Cd₂Zn₂SSe₃ (Amm2) by PBEsol => formation energy from the elements -0.63 eV per atom
Nb2GeC MAX phase (P63/mmc) by r²SCAN => formation energy from the elements -0.63 eV per atom
GaAlPBi (P3m1) by r²SCAN => formation energy from the elements -0.21 eV per atom
C₄F₁₂P₂ (P1̄), at 1.5 GPa by HSE06+D3(BJ) => mean atomic volume 12.5 Å^3/atom
GeSi10C (P3m1), -3% biaxial strain in the (0001) plane by GFN1-xTB (tight binding) => mean atomic volume 19.5 Å^3/atom
9R-ZnS (R3m) by PET-MAD-S 1.6 (machine-learned potential) => mean atomic volume 19.6 Å^3/atom; vs experiment: ZnS (P63mc): volume = 19.81 Å³/atom (diffraction)
Y6MoO12 (R-3), +1.5% uniaxial strain along [11-20] by HSE06 => calculated bandgap 3.65 eV
CaAg₂SiSe₄ (I222) by PBEsol => calculated bandgap 0.00 eV